Simulation summary

6H-SiC [P63mc], -0.8% uniaxial strain along [0001] by PBE0@PBE → calculated VBM–CBM gap 3.54 eV; vs expt.: unstrained SiC (6H, P63mc): band gap 2.86 eV (300 K)
α-MgH2 by PW91 → calculated VBM–CBM gap 3.76 eV
ScGaAlN3 [P3m1], on the lattice of ScInAlN3 by GW (G₀W₀@PBEsol) → calculated VBM–CBM gap 2.53 eV
MgZn2O3 [No. 119] by B3LYP → calculated VBM–CBM gap 3.59 eV; vs expt.: MgZn2O3 (alloy, P63mc): band gap 3.99 eV (film, optical transmission)